First-principles data

hexagonal Y-Cu-Ag-Sn compound Y₃CuAg₂Sn₃ (P6̄2m, No. 189) by r2SCAN → density 7.346 g/cm³, mean distance to the nearest neighbour 2.867 Å, lattice constant a 7.565 Å, lattice constant c 4.114 Å, mean distance from the Sn site to its 6 nearest neighbours 2.995 Å
orthorhombic CuInTe₂ (copper indium ditelluride) (Pmn2₁, No. 31) by r2SCAN → shear modulus (Hill average) 19.59 GPa, Young's modulus (Hill average) 51.62 GPa, energy relative to the I-42d structure 51.85 meV/atom, Poisson's ratio (Hill average) 0.317, longitudinal speed of sound in a polycrystal 3.520 km/s, transverse speed of sound in a polycrystal 1.822 km/s [experimental value: CuInTe2 (I-42d): longitudinal speed of sound 3.516 km/s (polycrystal, 295 K, ultrasonic pulse-echo), transverse speed of sound 1.853 km/s (polycrystal, 295 K, ultrasonic pulse-echo); CuInTe2 (chalcopyrite, I-42d): Young's modulus 64 GPa (ultrasound); CuInTe2 (I-42d): Poisson's ratio 0.313]
trigonal niobium tungsten zirconium sulfide (NbWZr₂S₈) (P3m1, No. 156), under 0.5 GPa by r2SCAN+D3(BJ) → volume 20.3 Å³ per atom
orthorhombic SnTe₂ (tin ditelluride) (Pnnm, No. 58) by PBEsol → density of states within about 0.2 eV of the Fermi level 0.383 states/eV per atom
Ti3TaCd2C2 (P3m1) by r2SCAN → computed band gap 0.00 eV
Cu2Sb-type manganese aluminum germanide by PBEsol → volume 14.4 Å³ per atom [experimental value: volume 15.15 Å³/atom (diffraction)]
Cu2HgSnTe4 (I-42m), -2.4% uniaxial strain along [001] by r2SCAN → computed band gap 0.00 eV
tetragonal Pt-Pd-Fe compound PtPd₃Fe₄ (I4/mmm, No. 139), AFM, alternating (100) planes by rMS-RPBEl (remark: doubtful: it includes the strain energy of another functional's geometry) → energy relative to the ferromagnetic start 204.2 meV per Fe atom
cubic S (elemental sulfur) (Pm3̄m, No. 221) by r2SCAN → volume 17.0 Å³ per atom [experimental value: S (Fddd): volume 25.76 Å³/atom (298 K, diffraction)]
Mg2AgF5 (Cmcm) by r2SCAN+D3(BJ) → mean electron effective mass 0.57 electron masses
orthorhombic Sn₅C₄O (Immm, No. 71) by PBEsol → volume 13.7 Å³ per atom
cubic SrVO₃ (Pm3̄m, No. 221) by PBEsol → density of states within about 0.2 eV of the Fermi level 0.317 states/eV per atom, spin polarisation near the Fermi level 10.30 %
rhombohedral copper selenide (Cu₂Se₃) (R3̄m, No. 166), cell parameters taken from Cu₂Te₃ by r2SCAN → density of states within about 0.2 eV of the Fermi level 0.563 states/eV per atom
GaNbO4 (C2/m) by PBEsol → computed smallest direct gap 3.840 eV
orthorhombic Zr-Nb-Pt compound ZrNb₃Pt₈ (Immm, No. 71) by TM → density of states within about 0.4 eV of the Fermi level 0.418 states/eV per atom
CaCoNiGa2 (P42/mmc) by PBEsol → bulk modulus 93 GPa